DFT results

With PET-OMat-S (machine-learned potential), we obtain for TiO₂(B) (-1.5% (001) biaxial strain) a cell volume per atom of 12.0 Å³ per atom. When unstrained TiO2 (P42/mnm) is measured, the volume is 10.40 Å³/atom (diffraction).
Calculations on rock-salt SrSe in Fm3̄m, #225 with r²SCAN+D3(BJ) yield a cell volume per atom of 30.4 Å³ per atom. In experiments on it, the volume is 30.23 Å³/atom (diffraction).
Calculations on Si3Ge2Sn in P3m1 with GFN1-xTB (tight binding) yield a cell volume per atom of 24.2 Å³ per atom.
Calculations on PbTiO3 in Amm2 (-1% biaxial strain in the (100) plane) with MACE-MPA-0 (machine-learned potential) yield a cell volume per atom of 12.9 Å³ per atom. Experiment gives unstrained PbTiO3 (P4mm) a volume of 12.63 Å³/atom (diffraction).
Calculations on zinc-blende ZnTe with SevenNet-0 (machine-learned potential) yield a cell volume per atom of 29.6 Å³ per atom. Experiment gives it a volume of 28.22 Å³/atom (diffraction).
With DFT (PBE), we obtain for Mg4RhNi6P6 in Im-3m a cell volume per atom of 13.1 Å³ per atom.
With DFT (PBEsol), we obtain for CoTiAl in I4mm, #107 a cell volume per atom of 13.3 Å³ per atom.
With PET-OMat-S (machine-learned potential), we obtain for SrAsFeSnO6 in R3 a cell volume per atom of 13.5 Å³ per atom.